Calculated properties

r2SCAN+rVV10 predicts that sodium dysprosium tantalum oxide (NaDy2TaO6) [R3] (remark: 4f moments left out) has a net magnetic moment of 0.0 μB per atom.

HSE predicts that Mg2SnSe4 [Pnma] has a calculated band gap of 2.4 eV.

r2SCAN+U predicts that copper magnesium titanium oxide (Cu2MgTiO4) [C2/m] has a formation energy of -2.2 eV per atom.

r²SCAN predicts that the (331) surface of OsIrAl2 [Fm-3m] has a work function of 5.0 eV.

r2SCAN+rVV10 gives lithium gallium tin phosphide (LiGa3SnP4) [R3m] a lattice thermal conductivity in its best direction at 300 K by the Boltzmann equation in r2SCAN of 21.89 W/(m K).

r²SCAN gives VZn5 [Cmmm] a largest atomic moment of 1.94 μB, a magnetisation of 0.00 T, a size of the spin polarisation at Fermi level of 0.00 % and a lead of parallel spins over the best other order of -102 meV per magnetic atom.

r²SCAN predicts that the Ni-Cu-Be-Zn compound Ni5Cu2Be5Zn2 [P4mm] has a density of 7.26 g/cm³, an energy above competing phases of 10 meV/atom, a cohesive energy of 4.13 eV/atom and a states at Fermi level of 0.38 per eV per atom.

r²SCAN predicts that lutetium mercury sulfide (Lu2HgS4) [Fd-3m] has a net magnetic moment of 0.0 μB per atom.

Boltzmann equation in r2SCAN+rVV10 gives chalcopyrite AGSe (temperature: 300) a mean lattice thermal conductivity in r2SCAN with dispersion forces at 300 K of 0.68 W/(m K), a lattice thermal conductivity in its worst direction at 300 K by the Boltzmann equation in r2SCAN of 0.62 W/(m K), a ratio of the best direction's lattice thermal conductivity to the worst's at 300 K by the Boltzmann equation in r2SCAN of 1.13, a mean width of the phonons, as a share of their frequency, at 300 K by the Boltzmann equation in r2SCAN of 5.55 % and a share of the lattice thermal conductivity that is tunnelling between modes at 300 K by the Boltzmann equation in r2SCAN of 19.72 %. In experiments on AgGaSe2 (I-42d), the thermal conductivity is 1 W/(m K) (295 K).

r²SCAN predicts that BaMg(TeO3)2 [Pnma] has a net magnetic moment of 0.0 μB per atom.

HSE gives Na4Cd3V3O12Cl [P-43n] a calculated band gap of 5.0 eV.

DFT-LDA gives the (10-13) surface plane of Er-Mg-Hg compound ErMg2Hg3 [P-3m1] a work function of 4.0 eV.